DFT results

* Al2PAs [#31], (110) surface plane, 10.2 Å thick film: DFT (r2SCAN) calculated direct band gap 2.180 eV
* zinc-blende AlP [F-43m]: HSE06@PBE calculated direct band gap 3.972 eV; vs measured: smallest direct gap = 3.6 eV (298 K, at zone centre)
* t-zirconium dioxide, (100) surface plane, 7.2 Å thick film: LAK calculated direct band gap 4.125 eV; vs measured: ZrO2 (tetragonal, P42/nmc): smallest direct gap = 5.87 eV (film, nanostructure, 5 nm layers in Al2O3 nanolaminate, Al2O3 absorption subtracted, optical transmission and reflection)
* tetragonal bismuth oxide iodide [#129]: HSE06@PBE calculated direct band gap 2.612 eV; vs measured: smallest direct gap = 1.94 eV (298 K, optical absorption)
* LiI [Fm-3m], (110) surface, 6.3 Å film: DFT (PBEsol) calculated direct band gap 3.285 eV; vs measured: bulk LiI (Fm-3m): band gap = 5.9 eV
* CsCl-type cesium hydride, (110) surface plane, 10.9 Å thick film: HSEsol calculated direct band gap 3.480 eV; vs measured: CsH (Fm-3m): band gap = 4.4 eV (at zero pressure)
* Ba6SiGeI4 [#43], (010) surface plane, 3.6 Å thick film: DFT (PBE) calculated direct band gap 0.515 eV
* niobium oxide diiodide (NbOI2) [#5]: HSE06@PBE calculated direct band gap 1.796 eV
* InGaS2 [#160], 2D sheet, 4 ML: HSE06@PBE calculated direct band gap 1.671 eV
* Pb3SnSeTe3 [#123], (110) surface plane, 9.7 Å thick film: DFT (PBE) calculated direct band gap 0.266 eV
* MgCdZn2O4 [#38]: HSEsol calculated direct band gap 2.135 eV
* antimony sulfide (Sb2S3) [#12]: PBE+D3(BJ) calculated direct band gap 0.889 eV; vs measured: Sb2S3 (Pnma): smallest direct gap = 1.72 eV (single crystal, optical absorption)
* Sn3ZnO4 [#25], 2D sheet, 3 ML: HSE06@PBE calculated direct band gap 1.967 eV
* Ga5As4Sb [#8]: DFT (PBEsol) (remark: doubtful: the gap is so narrow that the bands may be crossed or inverted) calculated direct band gap 0.128 eV
* cubic CsO4Cl, (110) surface plane, 11.4 Å thick film: PBE0@PBE (remark: doubtful: the cells may differ in a second way, such as a distortion that only some of them made, so their differences needn't come from the stated change) calculated direct band gap 7.548 eV
* wurtzite GaAs [P63mc]: GLLB-SC calculated direct band gap 0.862 eV; vs measured: GaAs (zincblende, F-43m): band gap = 1.42 eV (297 K, earlier measurement quoted from literature)
* sodium bismuth sulfide (NaBiS2) [#166]: revTPSS calculated direct band gap 1.706 eV; vs measured: NaBiS2 (alloy, Fm-3m): band gap = 1.4 eV (nanostructure, optical absorption)
* SiGe2N4 [P21/m], (010) surface, 7.6 Å film: PBE0@PBE calculated direct band gap 2.929 eV
* Ga2TeSe [#186], 2D sheet, 1-layer-thick film: GLLB-SC calculated direct band gap 2.173 eV; vs measured: GaTe0.5Se0.5 (alloy, monoclinic, C2/m): band gap = 1.8 eV (nanostructure, photoluminescence)
* Al2PSb [#156], (11-20) surface plane, 6.1 Å thick film: WC calculated direct band gap 0.788 eV
* LiCl, (110) film, about 7 Å thick, with Ag for the outermost Li: PW91 calculated direct band gap 2.389 eV
* Mg3ZnO4 [R-3m], (11-20) surface, 7.5 Å film: hybrid DFT (HSE06) calculated direct band gap 2.806 eV
* BiSbSeTe2 [#10]: hybrid DFT (HSE06) calculated direct band gap 0.458 eV
* boron nitride (BN) [#42]: LAK calculated direct band gap 5.289 eV; vs measured: BN (hexagonal layered, P63/mmc): smallest direct gap = 6.36 eV (film, 300 K, photocurrent excitation spectroscopy)